Compound	Space group	Case	Theory	Remark	Result	measured
B1 Cu1 Hg1 Se4 Zn1	I-4, No. 82	-	HSE06 hybrid DFT	-	calculated bandgap 1.3 eV	-
Ag1 Au1 Ge2 Sr1	I-4m2, No. 119	-	HSE06 hybrid DFT	-	calculated bandgap 0.0 eV	-
O1 Se1 Zr1	P4/nmm, No. 129	-	v2-sregTM	-	calculated bandgap 0.8 eV	-
Ga1 Ru3	I4/mmm, No. 139	-	MACE-MPA-0 (machine-learned potential)	-	ΔEf 0.0 eV/atom	-
MgPd2Ga	P4/mmm	-	HSE06 hybrid DFT	doubtful: it relaxed to a cell whose proportions differ from the given one's by over 8%	ΔEf -0.9 eV/atom	-
Ba1 Mg1 S2	Pnma, No. 62	-	PET-OMAD-S (machine-learned potential)	-	Voigt–Reuss–Hill shear modulus 27.96 GPa; E_VRH 68.83 GPa; polycrystalline Poisson's ratio ν (Hill average) 0.231; aggregate compressional wave velocity VP 4.657 km s⁻¹; speed of sound (shear waves, polycrystal) 2.755 km s⁻¹; Debye temperature from elastic constants 308.9 K	-
Ag1 Au2 Zn1	P4/mmm, No. 123	pressurized to 8 GPa	GGA-PBEsol	-	electronic DOS in a window of about ±0.2 eV centered on the Fermi energy 0.263 states/eV per atom; ⟨vF⟩ 11.99 10⁵ m/s	-
anosovite-type Ta3N5	-	-	GGA-PBEsol	-	ΔEf -1.1 eV/atom	formation enthalpy = -849.8 kJ/mol (powder, high-temperature oxide melt drop solution calorimetry)
Co2Ni3Cu	P4/mmm	-	MACE-MPA-0 (machine-learned potential)	-	cell volume per atom 11 Å^3/atom	-
S4 Te2 Zr3	P-3m1, No. 164	pressurized to 6 GPa	HSE06 hybrid DFT	-	calculated bandgap 0.0 eV	-
Ga1 In1 N4 Sc2	P2/m, No. 10	-	r2SCAN meta-GGA	without LO-TO splitting	highest Γ-point phonon frequency 667 cm^-1	-
YTa2Rh3	P4/mmm	-	PET-OMat-S (machine-learned potential)	-	cell volume per atom 18 Å^3/atom	-
gamma-TaNO	-	-	r2SCAN+D3(BJ)-ATM	-	calculated bandgap 2.6 eV	optical gap = 2.15 eV (roughly, at an unstated temperature)
Ca2 Mg1 Pd2	Immm, No. 71	(001)-plane biaxial strain: +2.4%, cell clamped out of plane	r2SCAN meta-GGA	-	minimum optical phonon frequency ω_min at the Γ point (imaginary modes negative) 93.05 cm^-1	-
Ge1 Hf1 S8 Si2	Cmm2, No. 35	-	r2SCAN meta-GGA	-	ΔEf -0.6 eV/atom	-
Al2 Ga2 P3 Sb1	C2, No. 5	pressurized to 3 GPa	HSE06 hybrid DFT	-	minimum optical phonon frequency ω_min at the Γ point (imaginary modes negative) 93.01 cm^-1	-
Al2 Mo1 V8 W1	I4/mmm, No. 139	-	GGA-PBEsol	-	electronic DOS in a window of about ±0.4 eV centered on the Fermi energy 0.960 states/eV per atom; Voigt–Reuss–Hill shear modulus 59.61 GPa; E_VRH 162.0 GPa; maximum zone-centre vibrational frequency of the computational cell 367.1 cm^-1; enthalpy of mixing ΔH_mix from the P4/mmm end members V4MoAl and V4WAl 0.895 meV atom⁻¹; polycrystalline Poisson's ratio ν (Hill average) 0.359	-
Al3 Mg2 O8 Sc1	R-3m, No. 166	-	PET-MAD-S 1.6 (machine-learned potential)	-	K0 178 GPa	-
MoPtS2Se2	P-6m2	-	BEEF-vdW	doubtful: it relaxed to a cell whose proportions differ from the given one's by over 8%	electronic DOS in a window of about ±0.2 eV centered on the Fermi energy 0.458 states/eV per atom	-
Na3Ba2CaP2Bi	Amm2	-	AM05	doubtful: it includes the strain energy of another functional's geometry	ΔEf -0.7 eV/atom	-
monoclinic BaCO3	P21/m	-	GGA-PBEsol	-	Debye temperature from elastic constants 302.0 K	-
Ge1 Li1 Na1 Se4 Zn1	Pc, No. 7	-	HSE06 hybrid DFT	-	calculated bandgap 2.8 eV	-
In2 O6 Ti1 Zn1	R3, No. 146	-3% [0001] uniaxial strain	SevenNet-l3i5 (machine-learned potential)	-	strain energy 1.416 meV atom⁻¹; uniaxial normal stress (compression negative) -1.024 GPa	-
Br2 Hg1 I2 Li2	P1, No. 1	-	r2SCAN meta-GGA	without LO-TO splitting	highest Γ-point phonon frequency 342 cm^-1	-
Ru2 Sb1 Ti1	P4/mmm, No. 123	-	r2SCAN meta-GGA	-	electronic DOS in a window of about ±0.2 eV centered on the Fermi energy 0.622 states/eV per atom; ⟨vF⟩ 3.234 10⁵ m/s; polarization-averaged intraband plasma energy 3.691 eV; in-plane Drude plasma frequency 2.860 eV; c-axis unscreened plasma energy 4.951 eV; ρ × λ (directional average) 16.30 10⁻¹⁶ Ω m²	-
V2MoWO10	P-4	-	r2SCAN+D3(BJ)	not the ground state	volumetric mass density 4.957 g cm⁻³; mean nearest-neighbor separation 1.720 angstrom; unit-cell edge length a 6.550 angstrom; Mo–neighbour distance averaged over the 4 closest atoms 1.765 angstrom; W–neighbour distance averaged over the 4 closest atoms 1.773 angstrom	-
Ca1 In2 O6 Sn1	R3, No. 146	-	HSE06 hybrid DFT	-	unit-cell edge length a 5.519 angstrom; unit-cell parameter c 14.74 angstrom; volumetric mass density 6.205 g cm⁻³; mean nearest-neighbor separation 2.106 angstrom; minimum first-shell coordination distance d_min of Ca 2.259 angstrom; maximum first-shell bond length around calcium 2.447 angstrom	-
ZrMn2O6	P-31m	at 2.5 GPa	r2SCAN meta-GGA	not the ground state	maximum atom-resolved spin moment 2.600 μB	-
Sn5GeSi4	Imm2	-	HSE06 hybrid DFT	-	cell volume per atom 27 Å^3/atom	-
As1 F1 Se5	P1, No. 1	-	BEEF-vdW	doubtful: it relaxed to a cell whose proportions differ from the given one's by over 8%	orientationally averaged effective hole mass (harmonic average) 0.788 mₑ	-
Ga1 P1 S2 Se2	C2, No. 5	-	GGA-PBEsol	-	static k value 10	-
Nb6 Pd1 Rh1	Pm-3, No. 200	-	PET-OMAD-S (machine-learned potential)	-	Voigt–Reuss–Hill shear modulus 71.66 GPa; E_VRH 189.8 GPa; maximum zone-centre vibrational frequency of the computational cell 251.3 cm^-1; enthalpy of mixing ΔH_mix from the Pm-3n end members Nb3Rh and Nb3Pd 1.511 meV atom⁻¹; polycrystalline Poisson's ratio ν (Hill average) 0.325; aggregate compressional wave velocity VP 5.397 km s⁻¹	-